{"formula": "C2 Cd2 Co3 Ni3", "sg": "#99", "xc": "TPSS", "density of states N(E) averaged over approximately EF ± 0.2 eV [states/eV per atom]": 0.748, "spin polarization near the Fermi level [%]": 22.94, "largest on-site spin moment [Bohr magnetons]": 0.691}
{"formula": "S5 Se1 Ta1 W2", "case": "atomically thin sheet", "xc": "r²SCAN", "remark": "doubtful", "work function Φ [eV]": 5.88}
{"formula": "Ga1 In1 N2", "sg": "#8", "case": "-0.5% uniaxial strain along [010]", "xc": "GFN1-xTB (tight binding)", "mean atomic volume [Å³ per atom]": 14.9}
{"formula": "Al3 Cu1", "sg": "#221", "xc": "PET-OMAD-S (machine-learned potential)", "mean atomic volume [Å³ per atom]": 14.7}
{"formula": "La1 O4 Ta1", "sg": "#166", "xc": "PET-OMat-S+D3(BJ) (machine-learned potential)", "remark": "without LO-TO splitting", "ω_max(Γ) [1/cm]": 698, "measured": "La1 O4 Ta1 (P21/c): highest zone-centre phonon = 832 cm⁻¹ (polycrystal, 97.5% dense, infrared reflectivity fit)"}
{"formula": "Ge1 Si6 Sn1", "sg": "#8", "xc": "GFN1-xTB (tight binding)", "mean atomic volume [Å³ per atom]": 23.3}
{"formula": "Al4 La1 Rh6 Y1", "sg": "#191", "xc": "PET-OMat-S (machine-learned potential)", "formation enthalpy [eV atom⁻¹]": -0.89}
{"formula": "In1 S1", "case": "atomically thin sheet, +1.5% uniaxial strain in its plane, at right angles to a shortest lattice vector", "xc": "LDA", "VBM depth below vacuum [eV]": 6.56}
{"formula": "C1 N3 Nb4", "sg": "#8", "xc": "MACE-MPA-0 (machine-learned potential)", "polycrystalline shear wave velocity [km s⁻¹]": 4.147, "Debye temperature derived from elastic moduli [K]": 620.7}
{"formula": "cubic SrZrO3", "sg": "Pm-3m", "case": "at 2.5 GPa", "xc": "PBE0@PBE", "calculated minimum vertical band gap [eV]": 6.271}
{"formula": "hcp Ru", "xc": "GFN1-xTB (tight binding)", "C44 [GPa]": 133.3, "isotropic Poisson ratio (VRH)": 0.224, "longitudinal wave velocity of the polycrystalline aggregate [km s⁻¹]": 5.873, "polycrystalline shear wave velocity [km s⁻¹]": 3.504, "Debye temperature derived from elastic moduli [K]": 478.4, "measured": "C44 = 180.6 GPa (hcp, single crystal, 298 K, adiabatic), Poisson's ratio = 0.251 (hcp), longitudinal speed of sound = 6530 m/s (hcp, 293 K), transverse speed of sound = 3668 m/s (polycrystal, 293 K), Debye temperature = 580 K (A3)"}
{"formula": "Nb3 P4 Ta1", "sg": "#25", "xc": "MACE-MPA-0+D3(BJ) (machine-learned potential)", "formation enthalpy [eV atom⁻¹]": -1.05}
{"formula": "Pb3 S1 Se2 Sn1 Te1", "sg": "#69", "xc": "PBEsol", "mass density [g/cm³]": 7.720, "average nearest-neighbor distance [Å]": 2.991, "unit-cell edge length a [Å]": 8.610, "b lattice parameter [Å]": 12.27, "unit-cell edge length c [Å]": 17.23}
{"formula": "Al3 Ga3 In2 N8", "sg": "#6", "case": "-0.5% biaxial strain in the (001) plane", "xc": "PBEsol", "E(ε) − E(0) [meV atom⁻¹]": 0.746, "mean in-plane stress σ∥ (positive = tensile) [GPa]": -1.859}
{"formula": "CoIr3Ni2Si3", "sg": "P3m1", "xc": "PBEsol", "net spin moment [μB per atom]": 0.13}
{"formula": "Ge2 Hf1 O8 Zr1", "sg": "#82", "case": "+1% biaxial strain in the (100) plane", "xc": "PBE", "mean atomic volume [Å³ per atom]": 10.8}